Simulation summary

At the rev-vdW-DF2 level, CdGeBr4 (C2/m) shows a volume of 29.4 Å³ per atom.
At the DFT-r2SCAN level, a nanosheet of TiP2O6F2 (P-3) (1 layer) shows an electron affinity of 5.10 eV.
According to HSE03, the Ta4MoCr(110) surface (P4/mmm) (6.7 Å film) has a work function Φ of 4.76 eV.
According to optB88-vdW, the (010) surface of Fe4ZnGa (C2/m) (8.1 Å film) has a work function Φ of 4.52 eV.
According to PET-OMat-S (machine-learned potential), Bi substituting for Sb (next to 3 Ca, 1 Hf and 2 Zr) in Ca2HfZrSb4 (P2/m) (1 in 16) has a ΔE_sub of 0.56 eV.
According to DFT-r2SCAN, substitutional In on the Ga site (In_{Ga}) (site 2 of 3) in La2Rh3CuGa4 (P-4m2) (1 in 16) has a near-Fermi-level density of states (DOS, window half-width ≈ 0.4 eV) of 0.652 states/eV per atom.
According to DFT-PBEsol, ordered NbW0.5Mo0.5 (P4/mmm) has a near-Fermi-level density of states (DOS, window half-width ≈ 0.4 eV) of 0.644 states/eV per atom.
At the DFT-PBEsol level, a (100) slab of Rh4NiZn (about 13 Å thick (on the ordered crystal's own axes), with Co for the outermost Ni) shows a work function Φ of 5.16 eV.
According to DFT-PBEsol, the ordered Cd0.2Hg0.8S0.2Se0.8(100) surface (I-4m2) (8.6 Å film) has a surface energy σ of 0.22 J m-2.
At the BEEF-vdW level, CuMnO2F2 (Cmmm) shows a near-Fermi-level density of states (DOS, window half-width ≈ 0.4 eV) of 0.537 states/eV per atom, a near-E_F spin polarization of 40.01 % and a maximum site-projected spin moment of 3.085 μB.
At the r2SCAN+SOC level, the CaYPt2(110) surface (P4/mmm) (12.2 Å film) (remark: doubtful) shows a near-Fermi-level density of states (DOS, window half-width ≈ 0.2 eV) of 0.479 states/eV per atom.
According to HSE06+D3(BJ), a sheet of ScOBr (Pmmn) (2 layers) has a calculated band gap E_g of 4.80 eV.
According to DFT-HSE06, the sodium tetrafluoroaluminate(110) surface (Cmcm) (3.5 Å film) has a calculated direct band gap of 8.185 eV.
According to DFT-PBEsol, a (110) slab of Sc2CuS (about 10 Å thick (on the ordered crystal's own axes), with Al for the outermost Sc) has an avg. NN distance r_NN of 2.466 Å, an out-of-plane distance between the outermost atoms of 9.407 Å and a distance from a substituted site to the nearest host atom in the film of 2.370 Å.
According to DFT-PBEsol, Hf2CuGe2 (C2/m) has a B_0 of 151 GPa.
At the DFT-PBEsol level, La3Pd4Ga4 (Immm) shows a B_0 of 90 GPa.
At the DFT-r2SCAN level, substitutional Ni on the Pt site (Ni_{Pt}) in PtAu (R-3m) (1 in 16) shows a near-Fermi-level density of states (DOS, window half-width ≈ 0.4 eV) of 0.680 states/eV per atom.
At the DFT-PBEsol level, the TiCoAl2(11-20) surface (R3m) (4.3 Å film) shows a surface energy σ of 1.60 J m-2.
At the DFT-HSE06 level, the ordered In0.75Ga0.25P0.5Sb0.5(11-20) surface (R3m) (4.3 Å film) shows a calculated direct band gap of 2.167 eV.
According to DFT-r2SCAN, substitutional Cr on the Cu site (Cr_{Cu}) in stannite-type CZTS (1 in 8) has a net spin magnetization integrated over the cell of 4.926 μB and a maximum site-projected spin moment of 3.763 μB.
According to DFT-r2SCAN, CaCo3V4O12 (Im-3) has a lattice constant a of 7.314 Å. When it is measured, a = 7.343 Å.
According to DFT-r2SCAN, the MgCuP(10-10) surface (P63mc) (6.8 Å film) has an ionization potential (IP) of 4.52 eV.
According to DFT-HSE06, a neutral Mo vacancy in MoRu2Si (P4/mmm) (32-atom cell, from the pure elements) (remark: doubtful: it includes the strain energy of another functional's geometry) has a defect formation energy of 3.16 eV.
At the HISS level, the CdHg2S3(010) surface (Imm2) (12.4 Å film) shows a calculated band gap E_g of 1.95 eV.
According to DFT-HSE06, the Ti4Mo(010) surface (P21/m) (4.4 Å film) has a calculated band gap E_g of 0.00 eV.
At the HISS level, Ni substituting for Cu in TaPtCu4 (F-43m) (6.25% Ni) (remark: doubtful: the average over energy may be far from the value at the Fermi level itself, and can even change the other way) shows a near-Fermi-level density of states (DOS, window half-width ≈ 0.4 eV) of 0.310 states/eV per atom.
According to DFT-r2SCAN, MnFe6CoB4 (Cmm2) has a near-Fermi-level density of states (DOS, window half-width ≈ 0.4 eV) of 0.469 states/eV per atom, a near-E_F spin polarization of -34.83 % and a maximum site-projected spin moment of 2.829 μB.
At the r2SCAN+SOC level, the Y2HfP3(110) surface (I4/mmm) (13.6 Å film) shows a near-Fermi-level density of states (DOS, window half-width ≈ 0.2 eV) of 0.259 states/eV per atom.
According to DFT-HSE06, substitutional Sb on the Pb site (Sb_{Pb}) in PbSnS2 (P3m1) (1 in 9) has a calculated largest energy gap near the Fermi level of 0.336 eV and a calculated HOMO-LUMO gap of 0.000 eV. In the lab, undoped PbSnS2 (Pnma) shows an optical gap of 1.05 eV.
At the MS1 level, Ir substituting for Al in Ti3Al (P63/mmc) (1 in 6) (remark: doubtful: it includes the strain energy of another functional's geometry) shows a ΔE_sub of -0.02 eV.
According to SevenNet-l3i5 (machine-learned potential), a neutral Mn-site vacancy (V_{Mn}) in Hf2Mn3Ge (R-3m) (24-atom cell, from the pure elements) has a defect formation energy of 1.83 eV.
According to DFT-HSE06, the neutral F interstitial (F_{i}) in KBa2O6I (R-3) (30-atom cell) has a calculated HOMO-LUMO gap of 2.640 eV, a net spin magnetization integrated over the cell of 1 μB and a maximum site-projected spin moment of 0.508 μB.